Simulation summary

Experimentally, MoB (I41/amd) has a volume of 10.23 Å³/atom (diffraction). Calculations on MoB in I41/amd with r2SCAN yield an average volume per atom of 10.3 Å3/atom.
With PBEsol, we obtain for Lu4Ir2AgAuC2 in I4/mmm, no. 139 (shear strain of +2.25% between the [100] and [001] directions) (remark: without LO-TO splitting) an ω_max(Γ) of 1006 1/cm.
With optB88-vdW, we obtain for RbGeSbBr6 in P312 (+2% uniaxial strain along [0001], other dimensions held) (remark: doubtful: it relaxed to a cell whose proportions differ from the given one's by over 8%) an energy difference ΔE with respect to the unstrained lattice of 0.621 meV per atom and an axial stress under uniaxial loading (tensile positive) of 0.254 GPa.
Calculations on HfGe in Pnma, no. 62 with HSE06 yield an average volume per atom of 18.2 Å3/atom.
Calculations on La3SbBiAs in C2/c, no. 15 (under 1.5 GPa) with LDA yield a density of states within about 0.4 eV of the Fermi energy of 0.210 states/eV per atom.
With HSE06, we obtain for Ga2Sb in P63/mmc (+1.2% uniaxial strain along [0001]) a calculated energy gap of 0.00 eV.
With r2SCAN, we obtain for TeS in P1 (-2% biaxial strain in the (001) plane) (remark: doubtful: it relaxed to a cell whose proportions differ from the given one's by over 8%) an average volume per atom of 29.9 Å3/atom.
Calculations on InSb in Cmcm, no. 63 ((010) biaxial strain, ε = +3.6%) with HSE12s yield a density of states within about 0.4 eV of the Fermi energy of 0.362 states/eV per atom, an energy difference ΔE with respect to the unstrained lattice of 15.90 meV per atom and an average in-plane normal stress (+ tensile, − compressive) of 2.171 GPa.
With r2SCAN, we obtain for stannite Cu2CdSnSe4 in I-42m, no. 121 ([001] axis strained uniaxially by +1.5%) a mean strain normal to the load axis of -0.579 %.
With modified Tersoff (force field), we obtain for 2H-Si ((10-10) biaxial strain, ε = -3%) an energy difference ΔE with respect to the unstrained lattice of 26.50 meV per atom and an average in-plane normal stress (+ tensile, − compressive) of -7.316 GPa.
Calculations on Ru3Al5 in Amm2 with PBEsol yield a Debye temperature derived from elastic moduli of 489.4 K.
Experiment gives unstrained TeO2 (P41212) an optical gap of 3.5 eV. Calculations on TeO2 in Fdd2, no. 43 (shear strain of +4.5% between the [100] and [010] directions) with r2SCANh (remark: doubtful: the step to a band edge, which was taken from another method's bands, may not hold here) yield a calculated energy gap of 4.24 eV.
Calculations on V3PtGeSi3 in P4mm with r2SCAN+SOC yield a density of states within about 0.2 eV of the Fermi energy of 0.715 states/eV per atom.
With PET-OMAD-S (machine-learned potential), we obtain for AuAgCu2 in P4/mmm, no. 123 a bulk modulus B0 of 143 GPa.
With r2SCAN, we obtain for La2NiZn in Amm2, no. 38 (remark: without LO-TO splitting) an ω_max(Γ) of 173 1/cm.
Calculations on TaNb3C2N2 in P-6m2, no. 187 with LDA yield a density of states within about 0.2 eV of the Fermi energy of 0.415 states/eV per atom.
Calculations on MgZnSeS in P1, no. 1 (lattice parameters set to MgCdSeS values) with PBEsol yield a wavenumber of the lowest-lying optical phonon at the Brillouin zone centre (negative if imaginary) of 62.56 1/cm.
Calculations on Ba2ZrSnO6 in Fm-3m, no. 225 (under 2 GPa) with r2SCAN yield an average volume per atom of 14.3 Å3/atom.
In the lab, unstrained K2SnSe3 (triclinic, P-1) shows a density of 3.53 g/cm³ (single crystal, calculated from X-ray cell). Calculations on K2SnSe3 in P-1, no. 2 ((001) biaxial strain, ε = -0.5%) with r2SCAN yield a unit-cell parameter a of 6.904 Å, a lattice parameter b of 7.613 Å, a c-axis lattice parameter of 8.711 Å, a density of 3.565 g/cc, a mean nearest-neighbour distance of 2.793 Å and a shortest Se nearest-neighbour distance of 2.475 Å.
Calculations on SrTiSb in I4/mmm, no. 139 ((110) biaxial strain, ε = -0.5%) with HSE06 yield an average volume per atom of 27.4 Å3/atom.
With HSE06, we obtain for ZrSn3Te7Se in Pm, no. 6 a calculated energy gap of 0.00 eV.
Calculations on CdHgSeTe in Pm, no. 6 ([001] axis strained uniaxially by +1.6%) with r2SCAN (remark: doubtful: the gap is so narrow that the bands may be crossed or inverted) yield a calculated minimum direct band gap of 0.092 eV.
With HSE06, we obtain for VPd2Au in P4/mmm, no. 123 ([100] axis strained uniaxially by -0.75%) a wavenumber of the lowest-lying optical phonon at the Brillouin zone centre (negative if imaginary) of 71.97 1/cm.
Calculations on Mg5Se2Te3 in I-4m2, no. 119 with PBEsol+D3(BJ) yield a me* of 0.18 m0.
Calculations on BeCdSeTe in Pmm2, no. 25 ((100) biaxial strain, ε = +0.5%) with PBEsol yield an average volume per atom of 24.9 Å3/atom.
Calculations on Na2SnF6 in P-31m, no. 162 with r2SCAN+D3(BJ)-ATM yield a heat of formation of -2.96 eV per atom.
Calculations on In3Ga2As4P in Cm, no. 8 with r2SCAN yield a heat of formation of -0.40 eV per atom.
With HSE06+D3(BJ), we obtain for AlGaSe4 in P1, no. 1 a calculated energy gap of 1.69 eV.
With LDA, we obtain for Bi2O2Te in I4/mmm, no. 139 a density of states within about 0.2 eV of the Fermi energy of 0.069 states/eV per atom.
Calculations on TlCoF6 in R-3, no. 148 with PBEsol (remark: without LO-TO splitting) yield an ω_max(Γ) of 514 1/cm.
With PBEsol, we obtain for PdCu4Bi in F-43m, no. 216 a Poisson's ratio (Voigt–Reuss–Hill average) of 0.397, an aggregate compressional wave velocity VP of 3.985 km/s, a vt (polycrystal) of 1.645 km/s and a Debye temperature derived from elastic moduli of 228.8 K.
Calculations on Ca3STe2 in I4/mmm, no. 139 with LDA yield a hole effective mass (harmonic mean over directions) of 0.295 m0.